First-principles data

Crystal; Space group; Case; Theory; Volume per atom [Å^3/atom]; expt.
monoclinic PtKCsC₂; P2/m, no. 10; 1 + 1 superlattice; r²SCAN; 26.9; -
Ge2STe; Cm; -; PBEsol; 22.6; -
tetragonal AlBSb₂; P-4m2, no. 115; -; MACE-MPA-0 (machine-learned potential); 23.8; -
hexagonal PbNbS₂; P6₃/mmc, no. 194; -; PBEsol; 21.3; -
tetragonal Zn₂AuPtY₂; P4mm, no. 99; 2 + 2 superlattice; PET-OMAD-S (machine-learned potential); 19.1; -
hexagonal CdLiB₂; P-6m2, no. 187; 1 + 1 superlattice; PBEsol; 12.1; -
hexagonal SnBiPd₂; P-6m2, no. 187; -; PET-OMAD-S (machine-learned potential); 20.9; -
hcp Hf; P63/mmc; -; PBEsol; 21.5; volume = 22.35 Å³/atom (diffraction)
monoclinic TaBiPbSrO₆; Cm, no. 8; 1 + 1 superlattice; MACE-MPA-0 (machine-learned potential); 17.6; -
half-Heusler TiPtGe; F-43m; -; MACE-MPA-0 (machine-learned potential); 18.0; -
trigonal V₄C₂AsP; P-3m1, no. 164; 2 + 2 superlattice; PET-OMAD-S (machine-learned potential); 11.2; -
monoclinic Ni₂Co₂SiGe₃; Pm, no. 6; 1 + 1 superlattice; PET-OMat-S (machine-learned potential); 13.1; -